rock-salt terbium monoarsenide by DFT (PBE) => magnetic moment 2.98 μB/atom
CdZn3O4 (Cm), -2% biaxial strain in the (100) plane by MACE-MPA-0 (machine-learned potential) => elastic strain energy 5.769 meV per atom, mean in-plane stress (negative in compression) -3.495 GPa
tetragonal Au2LiN (P4/mmm, #123) by MACE-MPA-0 (machine-learned potential) => G_Hill 21.46 GPa, polycrystalline Young's modulus (Hill) 57.78 GPa, elastic stiffness coefficient c11 146.6 GPa, elastic stiffness coefficient c12 51.18 GPa, elastic stiffness coefficient c13 24.35 GPa, elastic stiffness coefficient c33 93.43 GPa
YNi2B2C (I4/mmm), +2% biaxial strain in the (001) plane by PET-OMat-S (machine-learned potential) => elastic strain energy 6.095 meV per atom, mean in-plane stress (negative in compression) 4.057 GPa
anti-CdCl2-type dicesium oxide, (0001)-plane biaxial strain: -1.2% by DFT (PBEsol) (remark: doubtful) => static dielectric constant ε0 11.5
orthorhombic MoHfN2 (Pmm2, #25) by DFT (PBE) (remark: without LO-TO splitting) => highest-frequency Γ mode without LO–TO splitting 604 cm^-1
PtAgNiAl (Pmmm) by DFT (r2SCAN) => average DOS within approximately ±0.2 eV of the Fermi level 0.280 states/eV per atom, Fermi-surface average of vF 4.250 10⁵ m/s
rhombohedral bismuth sulphide (R-3m, #166) by PET-OMAD-S+D3(BJ) (machine-learned potential) => mean atomic volume 24.1 A^3/atom; vs experimental value: Bi2S3 (Pnma): volume = 25.35 Å³/atom (diffraction)
FeCl2 (C2/m), +3% biaxial strain in the (001) plane, other dimensions held by DFT (PBEsol) (remark: not the ground state; doubtful) => average DOS within approximately ±0.4 eV of the Fermi level 1.022 states/eV per atom
orthorhombic ditantalum pentoxide (Cmmm, #65), +4.5% axial strain in the [001] direction by DFT (PBE) => calculated band-gap energy 2.01 eV; vs experimental value: unstrained Ta2O5 (phase not stated): band gap = 4.0 eV (approximate)
layered hexagonal AlN (P63/mmc), started as P63/mmc by LDA (VWN) => calculated band-gap energy 3.41 eV; vs experimental value: AlN (2H, P63mc): band gap = 6.2 eV (300 K)
monoclinic FeLi2O3 (C2/m, #12) by DFT (PBEsol) => a 4.864 Å, b-axis length 8.413 Å, lattice constant c 4.952 Å, ρ 4.092 g/cm3, average nearest-neighbour interatomic distance 1.922 Å, lattice parameter β (conventional cell) 109.4 degrees